{"formula": "ZrNbSe4", "sg": "P2/m", "xc": "r2SCAN+rVV10", "K0 [GPa]": 39}
{"formula": "Fe14CoSi", "sg": "Cmmm", "xc": "DFT (r2SCAN)", "K0 [GPa]": 177}
{"formula": "1T-Li2MnO2", "xc": "r2SCAN+U", "K0 [GPa]": 115}
{"formula": "Ti5TaN6", "sg": "P63/mmc", "xc": "DFT (r2SCAN)", "K0 [GPa]": 306}
{"formula": "HfTaFe4", "sg": "P-3m1", "xc": "DFT (r2SCAN)", "K0 [GPa]": 169}
{"formula": "NaCaBe2(BO3)2F", "sg": "Cc", "xc": "DFT (r2SCAN)", "K0 [GPa]": 80}
{"formula": "V3Zn", "sg": "Pm-3n", "xc": "DFT (r2SCAN)", "K0 [GPa]": 133}
{"formula": "wakefieldite (yttrium vanadate)", "xc": "DFT (r2SCAN)", "K0 [GPa]": 139, "experiment": "bulk modulus 130 GPa (powder, high-pressure X-ray diffraction in nitrogen)"}
{"formula": "Sr2O(CN2)", "sg": "C2/c", "xc": "DFT (r2SCAN)", "K0 [GPa]": 60}
{"formula": "CuAlGeSe4", "sg": "I-4", "xc": "r2SCAN+rVV10", "K0 [GPa]": 49}
{"formula": "potassium tetrahydridozincate (K2ZnH4)", "sg": "Pnma", "xc": "DFT (r2SCAN)", "K0 [GPa]": 19}
{"formula": "NiH6C4O6", "sg": "P21/c", "xc": "r2SCAN+rVV10", "K0 [GPa]": 18}
{"formula": "Ni23B6", "sg": "Fm-3m", "xc": "DFT (r2SCAN)", "K0 [GPa]": 239}
{"formula": "ilmenite cadmium metastannate", "sg": "R-3", "xc": "DFT (r2SCAN)", "K0 [GPa]": 152, "experiment": "CdSnO3 (phase not stated): bulk modulus 185 GPa"}
{"formula": "RaMg2Sb2", "sg": "P-3m1", "xc": "r2SCAN+rVV10", "K0 [GPa]": 40}
{"formula": "In4SnSe8", "sg": "R3m", "xc": "r2SCAN+rVV10", "K0 [GPa]": 48}
{"formula": "NbCoSn", "sg": "F-43m", "xc": "DFT (r2SCAN)", "K0 [GPa]": 169}
{"formula": "Sr2SF2", "sg": "P-3m1", "xc": "DFT (r2SCAN)", "K0 [GPa]": 62}
{"formula": "LaPS3", "sg": "Pna21", "xc": "DFT (r2SCAN)", "K0 [GPa]": 42}
{"formula": "Ni7(PO4)6", "sg": "P-1", "xc": "r2SCAN+U+rVV10", "K0 [GPa]": 113}
{"formula": "NaCuSe2", "sg": "Pnnm", "xc": "DFT (r2SCAN)", "K0 [GPa]": 31}
{"formula": "Co8Cu", "sg": "I4/mmm", "xc": "DFT (r2SCAN)", "K0 [GPa]": 204}
{"formula": "IrAg8", "sg": "I4/mmm", "xc": "DFT (r2SCAN)", "K0 [GPa]": 121}
{"formula": "BaCrF7", "sg": "P21/c", "xc": "r2SCAN+U", "K0 [GPa]": 35}
{"formula": "Th2C2Bi", "sg": "C2/c", "xc": "DFT (r2SCAN)", "K0 [GPa]": 89}
{"formula": "Bi2(SeO4)(TeO3)2", "sg": "C2/c", "xc": "r2SCAN+rVV10", "K0 [GPa]": 45}
{"formula": "Mg2Ni7", "sg": "C2/m", "xc": "DFT (r2SCAN)", "K0 [GPa]": 148}
{"formula": "BaGe3", "sg": "I4/mmm", "xc": "DFT (r2SCAN)", "K0 [GPa]": 47}
{"formula": "ScHBr2", "sg": "Immm", "xc": "DFT (r2SCAN)", "K0 [GPa]": 16}
{"formula": "Ta3Se2", "sg": "I4/mmm", "xc": "r2SCAN+rVV10", "K0 [GPa]": 80}
{"formula": "CuAlCr4S8", "sg": "F-43m", "xc": "DFT (r2SCAN)", "K0 [GPa]": 98}
{"formula": "perovskite TmVO3", "xc": "DFT (r2SCAN)", "K0 [GPa]": 207}